Calculated properties

ωB97M-V/C-PCM//B3LYP-D4 run on HF2⁻-induced splitting of Ti(OH)2F-OTi(OH)3 (TiO2 model cluster) at its Ti–O bond under aqueous conditions, 3 additional explicit water molecules, 1 M etchant, pathway in which the metal first binds the incoming group (remark: this method missed its lab check; includes the metal's uptake of water; the metal may hold too few waters; forms with a further bridge, which can be much lower, were left out) finished: G(reactant complex) − G(separated reactants) at 25 °C = -27.6 kJ mol⁻¹, ΔG_TS1 relative to the sum of the isolated reactants (Ti–F bond making, T = 25 °C) = -13.4 kJ mol⁻¹, relative Gibbs energy of intermediate 1 (bond intact, new group other than H2O on the metal center, 25 °C, separated reactants = 0) = -63.3 kJ mol⁻¹, free energy of the second transition state (formation of the Ti–F bond) relative to the isolated reactants at 25 °C = -29.1 kJ mol⁻¹, G(INT2) − G(separated reactants) at 25 °C (bond intact, new non-aqua ligand on the metal) = -89.0 kJ mol⁻¹, Gibbs free energy change from the isolated reactants to transition state 3 (titanium–oxygen bond scission) at 25 °C = -23.2 kJ mol⁻¹
HSE06 on r2SCAN+rVV10 geometries run on Pca2₁ ZrO2, film constrained in plane to the (101) net of the polar phase, biaxially strained by -2%, in its own energetically favored orientation (remark: not checked against measurements) finished: calculated bandgap = 5.5 eV
RPBE run on scandium trialuminide [Pm-3m], L1₂ structure, under 4 GPa hydrostatic pressure finished: cell parameter a = 4.075 Å [experimental value: Al3Sc (L12 ordered cubic, Pm-3m) at ambient pressure: a = 4.103 Å (300 K)]
one-shot HSE06 on r2SCAN+rVV10 orbitals and geometries run on a free-standing (0001) film of 7 cation layers cut from α (corundum, R-3c) Al2O3, indexed on a 4.8 × 4.8 × 13.0 Å cell, 2×2 cell, bare, doped with 1 Sc for Al per 78 Å² cell, dopants in the second cation layer (remark: not checked against measurements) finished: solution energy (taking up bixbyite Sc2O3 and giving off corundum) = 0.953 eV per Sc